## RaCdSbF (space group No. 129), neutral Ra on the Cd site (RaCd), simulation box of 32 atoms
DD-RSH-CAM results
calculated widest DOS gap near the Fermi level E<sub>F</sub>: 1.297 eV
calculated gap between the highest occupied and lowest unoccupied levels: 1.297 eV

## cubic antiperovskite Ca<sub>3</sub>GeO, substitutional Cl impurity at the Ge site (ClGe), 1 of 8 replaced
r2SCAN results
remark: doubtful: the moment doesn't fit the electron count, so bands are partly filled on this k-mesh
calculated widest DOS gap near the Fermi level E<sub>F</sub>: 0.398 eV
calculated gap between the highest occupied and lowest unoccupied levels: 0.000 eV
measured: Ca3GeO (Imma): optical gap = 0.8 eV (from a Tauc plot for a direct gap, at room temperature, by diffuse reflectance, on a pressed powder)

## In<sub>3</sub>Al<sub>2</sub>AsSb<sub>4</sub> (space group No. 5), neutral In on the Sb site (InSb) (next to 1 Al and 3 In), simulation box of 30 atoms
HSE06 results
calculated widest DOS gap near the Fermi level E<sub>F</sub>: 0.476 eV
calculated gap between the highest occupied and lowest unoccupied levels: 0.079 eV

## In<sub>2</sub>GaAl<sub>3</sub>Sb<sub>6</sub> (space group No. 1), neutral vacant Sb site (VSb) (site 1 of 3), simulation box of 36 atoms
BEEF-vdW results
calculated widest DOS gap near the Fermi level E<sub>F</sub>: 0.203 eV
calculated gap between the highest occupied and lowest unoccupied levels: 0.000 eV

## fergusonite LaNbO<sub>4</sub>, substitutional Se impurity at the Nb site (SeNb), 1 of 4 replaced
HSE06 results
calculated widest DOS gap near the Fermi level E<sub>F</sub>: 2.102 eV
calculated gap between the highest occupied and lowest unoccupied levels: 2.102 eV
M<sub>tot</sub> per cell: 1 μ_B
largest local magnetic moment (spin contribution): 0.276 μ_B
measured: undoped LaNbO4 (monoclinic fergusonite, C2/c): band gap = 4.35 eV (powder, UV-vis diffuse reflectance)

## Bi4Se3O4 (space group Amm2), Sn substituting for Bi (site 1 of 3), 25% Sn
LDA results
calculated widest DOS gap near the Fermi level E<sub>F</sub>: 0.307 eV
calculated gap between the highest occupied and lowest unoccupied levels: 0.000 eV

## Al<sub>8</sub>P<sub>3</sub>As<sub>2</sub>Sb<sub>3</sub> (space group No. 8), substitutional S impurity at the As site (SAs) (site 1 of 2), 1 of 4 replaced
HSE06 results
calculated widest DOS gap near the Fermi level E<sub>F</sub>: 0.723 eV
calculated gap between the highest occupied and lowest unoccupied levels: 0.000 eV

## Zn<sub>3</sub>Mo<sub>2</sub>O<sub>9</sub> (space group No. 11), substitutional Hf impurity at the Mo site (HfMo) (site 2 of 2), 1 of 4 replaced
HISS results
calculated widest DOS gap near the Fermi level E<sub>F</sub>: 2.825 eV
calculated gap between the highest occupied and lowest unoccupied levels: 1.060 eV
M<sub>tot</sub> per cell: 2 μ_B
largest local magnetic moment (spin contribution): 0.588 μ_B